Task: estimate the r2SCAN result for KNa$_2$BN$_2$ (space group I4/mmm, tetragonal).
Answer: bulk modulus B 48 GPa

Task: estimate the r2SCAN+U result for CaCu$_3$Sn$_4$O$_{12}$ (space group Im$\bar{3}$, cubic).
Answer: magnetization M 0.15 μB/atom

Q: What does r2SCAN+U+rVV10 give for 2H-CuAlO$_2$ (space group P6$_3$/mmc, hexagonal)?
A: The magnetization M is 0.00 μB/atom.

Q: What does r2SCAN give for Zr$_5$VSb$_2$ (space group I4/mcm, tetragonal)?
A: The magnetization M is 0.00 μB/atom.

Task: estimate the RPBE result for the (1 0 0) surface of tetragonal InTe (remark: relaxed again to a volume 9% larger than its try's).
Answer: E$_{ad}$ of S using RPBE 0.49 eV

Task: estimate the r2SCAN+U result for MgCoGe$_2$O$_6$ (space group C2/c, monoclinic).
Answer: V/N 11.0 A^3/atom

Task: estimate the r2SCAN result for the (01$\bar{1}$2) surface of Al$_2$CO (space group R$\bar{3}$m, rhombohedral).
Answer: ionization potential 3.36 eV

Q: What does r2SCAN+rVV10 give for SnTe (space group Pnma, orthorhombic)?
A: The V/N is 32.2 A^3/atom.
As measured, SnTe (Fm-3m) has a volume of 31.55 Å³/atom (diffraction).

Task: estimate the r2SCAN result for BaPtIn$_6$ (space group P4/mmm, tetragonal).
Answer: ρ$_{calc}$ 8.00 g/cm³, decomposition energy (negative if stable) 18 meV atom⁻¹, cohesive energy (E$_{coh}$) 3.29 eV atom⁻¹ and total density of states (TDOS) at E$_F$ 0.31 per eV per atom

Q: What does r2SCAN+rVV10 give for SrInP (space group Pnma)?
A: The E$_f$ is -0.76 eV atom⁻¹.

Q: What does r2SCAN give for the (1 0 2) surface of PrNi$_2$P$_2$ (space group I4/mmm, tetragonal) (spin polarization neglected)?
A: The work function φ is 4.03 eV.

Task: estimate the HSE06 result for Ca$_3$PbV$_{12}$O$_{32}$ (space group C2/m, monoclinic) (remark: the magnetic order is undecided).
Answer: maximum on-site magnetic moment 0.77 Bohr magnetons, J$_s$ 0.07 T and E(lowest non-FM order) − E(FM) 0.0 meV per magnetic atom

Task: estimate the r2SCAN+rVV10 result for the (1 0 1) surface of ZrFeP (space group Pnma, orthorhombic).
Answer: surface energy σ 2.33 J m-2

Task: estimate the r2SCAN result for the (1 1 0) surface of LaB$_5$C (space group P4mm, tetragonal).
Answer: work function φ 2.59 eV

Q: What does r2SCAN give for the B interstitial (B$_\text{i}$) in Y$_8$Si$_{11}$ (space group Imm2, orthorhombic)?
A: The binding energy for single-B insertion is -0.31 eV, the effective volume of one added boron atom is -2.6 Å3 and the change in total magnetic moment of the cell on adding one B atom is 0.00 Bohr magnetons.

Task: estimate the HSE06 result for pseudowollastonite-type BaGeO$_3$.
Answer: calculated energy band gap 5.42 eV

Q: What does RPBE give for the (111) surface of Sc5ZrN6 (space group C2/m)?
A: The RPBE-calculated adsorption energy E$_{ads}$ for OH is -1.76 eV.

Q: What does r2SCAN give for Tc$_2$FeCo (space group F$\bar{4}$3m, cubic)?
A: The magnetization M is 1.59 μB/atom.

Task: estimate the r2SCAN result for Hf$_4$PdC$_3$ (space group R$\bar{3}$m, rhombohedral).
Answer: ρ$_{calc}$ 12.59 g/cm³, decomposition energy (negative if stable) 57 meV atom⁻¹, cohesive energy (E$_{coh}$) 7.50 eV atom⁻¹ and total density of states (TDOS) at E$_F$ 0.37 per eV per atom

Task: estimate the r2SCAN result for V$_2$ReOs (space group Fm$\bar{3}$m, cubic).
Answer: magnetization M 0.14 μB/atom

Q: What does r2SCAN, against HSE06's band edges give for a Bi substitutional on S (Bi$_\text{S}$) in Mg$_2$ZnS$_3$ (space group Cc, monoclinic)?
A: The donor ionization energy ΔE$_D$ from the conduction band edge is 2.55 eV, the acceptor level above the VBM is 2.46 eV and the deepest defect level measured from the nearest band edge is 1.63 eV.

Q: What does r2SCAN give for the (1 1 0) surface of Mg$_3$Pt$_5$ (space group Cmmm, orthorhombic)?
A: The work function φ is 4.09 eV.

Task: estimate the r2SCAN result for rock-salt VC.
Answer: ρ$_{calc}$ 5.87 g/cm³, cohesive energy (E$_{coh}$) 6.68 eV atom⁻¹ and total density of states (TDOS) at E$_F$ 0.537 per eV per atom
Experimentally, it has a density of 5.77 g/cm³ (specific gravity) and a cohesive energy of 6.875 eV per atom (NaCl type).

Q: What does r2SCAN+rVV10 give for monoclinic AuBi₂₃Te₂₄Se₂₄(001) (space group #8)?
A: The surface energy σ is 0.38 J m-2.

Task: estimate the r2SCAN result for Fe$_3$Se$_4$S$_2$ (space group Pm, monoclinic).
Answer: shear modulus μ 108 GPa and E 255 GPa

Task: estimate the r2SCAN result for Cu$_{16}$In$_7$VO$_{32}$ (space group C2, monoclinic).
Answer: shear modulus μ 60 GPa and E 159 GPa

Q: What does r2SCAN give for Ba$_4$TiN$_4$ (space group P$\bar{1}$, triclinic)?
A: The E$_f$ is -1.02 eV atom⁻¹.

Task: estimate the r2SCAN+rVV10 result for Ca$_5$Zr$_3$F$_{22}$ (space group P2$_1$2$_1$2, orthorhombic).
Answer: magnetization M 0.00 μB/atom

Task: estimate the the study of doping limits (r2SCAN+rVV10, against HSE06's band edges) result for AgSbSe$_2$ (space group Pnma, orthorhombic).
Answer: n-type doping limit below the conduction band minimum 0.56 eV and Fermi-level limit for hole doping, measured upward from the top of the valence band 0.31 eV

Q: What does r2SCAN+rVV10, against HSE06's band edges give for the P interstitial (P$_\text{i}$) in beta-GaS (space group P6$_3$/mmc, hexagonal)?
A: The donor ionization energy ΔE$_D$ from the conduction band edge is 2.04 eV, the acceptor level above the VBM is 0.79 eV and the deepest defect level measured from the nearest band edge is 0.79 eV.

Task: estimate the r2SCAN+rVV10 result for Zr2Cu2Ga3 (space group Cmcm).
Answer: calculated energy band gap 0.00 eV

Task: estimate the HSE06+D3 result for CuBeGaSe$_3$ (space group C222$_1$, orthorhombic).
Answer: calculated smallest direct gap 2.35 eV, bandgap calculated with spin–orbit coupling (SOC) 2.28 eV, ρ$_{calc}$ 5.38 g/cm³ and decomposition energy (negative if stable) 26 meV atom⁻¹